Q: What does MACE-MPA-0 (machine-learned potential) give for NaNbS2 (P-6m2)?
A: The V/N is 18.5 Å³ per atom.
In experiments on NaNbS2 (P63/mmc), the volume is 17.81 Å³/atom (diffraction).